DFT results

ScCu6Al6 (Immm); r²SCAN; ρλ product along the least favorable axis 18.0 ×10⁻¹⁶ Ω m²
Cs-I; r²SCAN; volume 123.6 Å³/atom [measured: volume = 111.66 Å³/atom (78 K, diffraction)]
Zr2Cr4Si5 (Ibam); r²SCAN; shear modulus μ 109 GPa; tensile modulus 254 GPa; Poisson's ratio ν 0.16; ρ 5.70 g/cm3; B 124 GPa; universal elastic anisotropy (A_U) 0.28
Ra2VCl6 (P2_1/c); r2SCAN+U+rVV10; energy above hull (E_hull) 0.0 meV/atom; ρ 5.01 g/cm3; ΔE_f with SOC -2.471 eV atom⁻¹
TiMoB2 (Amm2); r²SCAN; real permittivity ε′ at 633 nm -0.18; imaginary relative permittivity (2nk) at 633 nm 22
Ni2CuAgN (P4/mmm); r²SCAN; main component V_zz of the EFG tensor at Ni 3.93 ×10²¹ V/m²; EFG asymmetry parameter η at the Ni site 0.17; abs(C_Q) for Ni 15.4 MHz; highest pure quadrupole resonance frequency of nickel 7.73 MHz; main component V_zz of the EFG tensor at Cu 0.64 ×10²¹ V/m²; EFG asymmetry parameter η at the Cu site 0.00
AcMgOsO6 (P312); r²SCAN; number of electrons in occupied 2p states per O atom 4.8; oxygen 2p band centre (filled states only, valence band top at zero) -3.70 eV
alpha-PbO2-type MgH2; r²SCAN; volume 9.9 Å³/atom [measured: MgH2 (P42/mnm): volume = 10.27 Å³/atom (diffraction)]